Within r2SCAN+D4, ThNI in P4/nmm, tetragonal is found to have an exfoliation energy (E_exf) of 13.2 meV/Å². TiP-type ZrAs in P63/mmc was studied in DFT-r2SCAN, where its volume equals 20 A^3/atom. As measured, it has a volume of 20.16 Å³/atom (diffraction). Within r2SCAN+rVV10, Rb2BeS2 in Ibam is found to have a magnetization M of 0.0 Bohr magnetons per atom. Within DFT-HSE06, ZnAlSbI in P-3m1, trigonal is found to have a computed minimum direct band gap of 1.28 eV. ordered CsNi2As1.5P0.5 in P4mm, tetragonal was studied in DFT-PBE, where its volume equals 23 A^3/atom. the lanthanum yttrium aluminum oxide LaYAl2O6 in P2_1/c, monoclinic was studied in DD-r2SCANH with spin-orbit coupling, where its computed bandgap energy equals 7.1 eV. the F/Si3/CH3 stack (+1.5% strain, 1.7E13 holes/cm²) was studied in LDA (charged gate), where its Stark shift of Eg equals 19 meV, its gate bias equals -3.56 V and its CET equals 1.77 nm. Within DFT-r2SCAN, ordered Sr0.5Ca0.5Pd in Fm-3m, cubic is found to have a volume of 24 A^3/atom. α-SnO in P4/nmm was studied in DFT-r2SCAN, where its E_form equals -1.4 eV per atom. In experiments on it, the formation enthalpy is -285.8 kJ/mol (298 K, Barin thermochemical tables). a 10 µm, 8 × 10¹⁵ cm⁻³ doped 4H-Al3GaN4 epilayer was studied in DFT-PBEsol, where its energy above the parent binary compounds equals 12.8 meV atom⁻¹. The (0001) surface plane of Ti-Nb-Pt compound TiNbPt8 in R-3m, rhombohedral was studied in RPBE, where its H adsorption energy (RPBE) equals -0.28 eV, its RPBE-calculated adsorption energy E_ads for OH equals 1.07 eV and its RPBE adsorption energy of H relative to that of OH equals -1.35 eV. the uranium rhodium silicide URh2Si2 in I4/mmm, tetragonal was studied in DFT-r2SCAN, where its crystal density equals 10.11 g cm⁻³, its formation energy ΔEcp relative to the most competing phases equals -110 meV atom⁻¹, its cohesive energy of the solid equals 6.11 eV per atom and its N(EF) equals 0.57 per eV per atom. Within DFT-PBE, the (100) surface plane of Nb-Tc compound NbTc in Pm-3m, cubic is found to have a work function Φ of 3.4 eV. Within DFT-r2SCAN, the zirconium gallium antimonide ZrGaSb in P4/nmm, tetragonal is found to have a bulk modulus B0 of 92 GPa. Gd3O4Cl in R-3m, rhombohedral was studied in DFT-r2SCAN, where its crystal density equals 7.17 g cm⁻³ and its cohesive energy of the solid equals 6.64 eV per atom. The (111) surface plane of zirconium copper silicide ZrCuSi2 in P4/nmm, tetragonal was studied in DFT-r2SCAN (remark: on (111), nearest to Cu and Si), where its dissociative chemisorption energy of NH3 with fragments on neighbouring sites at the r²SCAN level equals -1.46 eV. the Ir-Zn compound Ir3Zn in P6_3/mmc, hexagonal was studied in DFT-r2SCAN, where its volume equals 14 A^3/atom. A neutral vacancy on the O sublattice in double perovskite Ba2MnMoO6 was studied in r2SCAN+U, where its change in net spin moment caused by a single vacancy equals 0.00 Bohr magnetons. H at an interstitial site in cadmium rhodium sulfide CdRh2S4 in Fd-3m, cubic was studied in r2SCAN+rVV10, against HSE06's band edges, where its donor CTL below the CB minimum equals 0.59 eV, its interstitial hydrogen acceptor energy EA − EV equals 1.72 eV and its min(ET − EV, EC − ET) for the deepest defect level equals 0.59 eV. Within DFT-r2SCAN, MgNiF6 in R-3 is found to have a crystal density of 3.73 g cm⁻³, a formation energy ΔEcp relative to the most competing phases of -83 meV atom⁻¹ and a cohesive energy of the solid of 3.96 eV per atom. the lithium magnesium oxide Li2MgO2 in P-3m1, trigonal was studied in DFT-HSE06, where its computed minimum direct band gap equals 6.82 eV. Within DFT-r2SCAN, the mercury tantalum fluoride HgTaF7 in Cmcm, orthorhombic is found to have a volume of 18 A^3/atom. Within HSE06+D3, the tin iodide SnI2 in P-3m1, trigonal is found to have a magnetization M of 0.0 Bohr magnetons per atom. Within r2SCAN+rVV10, the barium aluminum tin hydride BaAlSnH in P3m1, trigonal is found to have a volume of 24 A^3/atom.